Formula & Symmetry & Case & Method & Remark & Result & experiment \\
\hline
Ti2Nb2CN3 & C2/m & (010) surface, 6.1 Å film & HSE06 & - & density of states N(E) averaged over approximately EF ± 0.2 eV 0.295 states/eV per atom & - \\
Co4AgAl5(110) surface & P4/mmm, no. 123 & 4.0 Å thick film & HSE06 & doubtful: it includes the strain energy of another functional's geometry & surface energy γ 2.20 J m⁻² & - \\
As2Se3 & Pnma & - & HSE06+D3 & - & atomic volume 24.7 Å^3/atom & As2Se3 (P21/c): volume = 25.62 Å³/atom (diffraction) \\
2H-InAs & - & substitutional Pd on the In site, 12.5% Pd doping & HSE06 & - & calculated energy gap between occupied and unoccupied states 0.000 eV & - \\
PbBiO2F & P21/m & (100) surface, 12.3 Å film & r2SCAN & - & surface energy γ 0.30 J m⁻² & - \\
MnFe8(100) surface & I4/mmm, no. 139 & 8.4 Å thick film & PBEsol & - & workfunction 4.08 eV & - \\
In5GaAs2Sb4 & C2 & (100) surface, 6.7 Å film & r2SCAN+D3(BJ)-ATM & - & electron affinity (EA) 4.43 eV & - \\
Rh3Ni4 & I4/mmm, no. 139 & - & r2SCAN+rVV10 & - & magnetization M 0.88 μ_B/atom & - \\